Computed values

Compound, Space group, System, Theory, Mean atomic volume [Å³ per atom], experimental value
K2PNO6, Pm, -, SevenNet-0 (machine-learned potential), 18.3, -
TlScS2, P63/mmc, +2% biaxial strain in the (0001) plane, DFT (PBEsol), 22.8, -
zinc-blende AlSb, -, -4.5% equibiaxial strain in (001), r2SCAN+rVV10, 27.9, unstrained AlSb (F-43m): volume = 28.86 Å³/atom (diffraction)
Co2Pd3Si10 (cobalt palladium silicide), I4/mmm, -0.8% equibiaxial strain in (001), MACE-MPA-0 (machine-learned potential), 14.9, -